Computed values

According to PBEsol+SOC, Pt4Cu in I4/m has a density of states within about 0.4 eV of the Fermi energy of 1.063 states/eV per atom.
According to PBEsol+DMFT, Ag7Co in Fmmm has a long-time d-shell moment in the paramagnet (maximum over sites) of 1.895 μB and a largest equal-time local magnetic moment of any d shell of 1.966 μB.
At the DFT (r2SCAN) level, YScAl2N4 in C2/m (+2.4% biaxial strain in the (010) plane, other dimensions held) shows a computed direct gap E_g,dir of 1.916 eV.
According to DFT (LDA), GeSi2 in Imma (under biaxial strain of -1% in the (001) plane) has a volume of 20 Å³ per atom.
According to DFT (LDA), ScGaAl3N5 in Imm2 has a formation enthalpy of -1.6 eV per atom.
According to SCAN+rVV10, PbBa4O5 in I4 (under biaxial strain of +1% in the (001) plane) has a volume of 21 Å³ per atom.
According to hybrid DFT (HSE06), AlLaSeS in Pm (under biaxial strain of -1.6% in the (001) plane) has a computed direct gap E_g,dir of 1.367 eV.
At the DFT (PBEsol) level, CuBa2LiSb2 in P-6m2 (remark: doubtful: the gap is so narrow that the bands may be inverted) shows a harmonic mean of the directional hole effective masses of 0.124 m₀.
At the DFT (LDA) level, VGaF6 in R-3 (remark: doubtful: it relaxed to a cell whose proportions differ from the given one's by over 8%) shows a lowest q = 0 optical phonon frequency ν_opt (minus sign if imaginary) of 167.7 cm⁻¹.
According to DFT (r2SCAN), W4GeSi7 in P4mm has a density of states within about 0.4 eV of the Fermi energy of 0.111 states/eV per atom.
At the MS-PBEl level, TaRhPt2 in P4/mmm shows a density of states within about 0.2 eV of the Fermi energy of 0.268 states/eV per atom and a Fermi velocity averaged over the Fermi surface of 3.607 10⁵ m/s.
According to BEEF-vdW, InAgSe2 in C2/m has a volume of 24 Å³ per atom. In the lab, InAgSe2 (I-42d) shows a volume of 27.00 Å³/atom (diffraction).
According to DFT (r2SCAN), ordered In0.5Ga0.5Sb in P-4m2 ((2,2) superlattice) has a volume of 32 Å³ per atom.
According to DFT (r2SCAN), B6Sb5P in P31m has a m_e* of 0.29 m₀.
At the DFT (r2SCAN) level, quaternary Heusler SnNiCoMn (remark: without LO-TO splitting) shows a highest-frequency Γ mode without LO–TO splitting of 236 cm⁻¹.
According to DFT (r2SCAN), HgCs2Br in Cmcm has a cell length a of 5.215 Å, a unit-cell edge length b of 29.94 Å, a length of lattice vector c of 5.238 Å, a theoretical density of 4.437 g/cm³ and a mean NN distance of 3.474 Å.